Computed values

Formula	Symmetry	Case	experiment	Method	Result
Si3CGe2	P3m1	-	-	PET-OMat-S (machine-learned potential)	volume 17.7 Å³/atom
Zn4GeSiO8	No. 82	-	-	HSE06@PBE	theoretical band gap 4.25 eV
CaZnO2	No. 160	R3m site ordering, fraction of unlike pairs = 38%	-	r2SCAN	formation energy -2.32 eV/atom
alpha-hafnium	-	-	Debye temperature 252 K (compiled low-temperature limit)	r2SCAN	elastic Debye temperature 258.1 K
GaAl3As4	No. 10	-	-	PBE	density of states within about 0.2 eV of the Fermi level 0.312 states/eV per atom
In2PSb	No. 115	-	-	PBE	bulk modulus 47 GPa
alpha-magnesium	-	(10-10) biaxial strain, ε = +3%	-	PBE+D3(BJ)	density of states within about 0.2 eV of the Fermi level 0.414 states/eV per atom; mean in-plane stress, positive in tension 2.041 GPa
Hf2ZrTi2N5	I4/mmm	-0.75% biaxial strain in the (001) plane	-	PBE	theoretical band gap 0.00 eV
SiSn	I-4m2	at 2 GPa	-	PET-OMAD-S (machine-learned potential)	volume 20.5 Å³/atom
AgCu2Sb	No. 156	-	-	PBE	theoretical band gap 0.00 eV
TiWN2	No. 166	4.5 GPa	-	PBE	change in volume -1.367 %
Sn4S7Se	R3m	-2.4% biaxial strain in the (10-10) plane	-	PBE	theoretical smallest direct gap 0.720 eV
Ge2S2SeTe	No. 156	-	-	PBE+D3(BJ)	density 5.277 g/cm³; mean distance to the nearest neighbour 2.547 Å; lattice constant a 3.485 Å; lattice constant c 12.45 Å; mean distance from the Ge site to its 6 nearest neighbours 2.608 Å
Hg3SeTe2	No. 156	cell parameters taken from Cd3SeTe2	-	Stillinger-Weber (force field)	shear modulus (Hill average) 15.51 GPa; Young's modulus (Hill average) 41.74 GPa; elastic constant C11 67.85 GPa; elastic constant C12 35.05 GPa; elastic constant C13 32.26 GPa; elastic constant C33 70.19 GPa
WS3	Pm-3m	+1.2% biaxial strain in the (111) plane	-	GFN1-xTB (tight binding)	energy relative to the unstrained cell 2.813 meV/atom; mean in-plane stress, positive in tension 1.434 GPa
ScAl2N3	No. 186	+2.25% [1-100]/[11-20] shear strain	-	PBEsol	energy relative to the unstrained cell 1.642 meV/atom; shear stress 2.009 GPa